tetragonal RbP3 in I4/mcm by LDA → atomic volume 29.7 A^3/atom
B19 VPt, uniaxial [001] strain of +1.5% by HSE06 → atomic volume 13.9 A^3/atom; vs experimental value: unstrained VPt (P4/mmm): volume 14.08 Å³/atom (diffraction)
tetragonal Ni2C in I4/mcm, pressure: 8 GPa by CHGNet 0.3.0 (machine-learned potential) → atomic volume 8.4 A^3/atom
tetragonal Ag4NiAu in P4/mmm by PBEsol → atomic volume 15.6 A^3/atom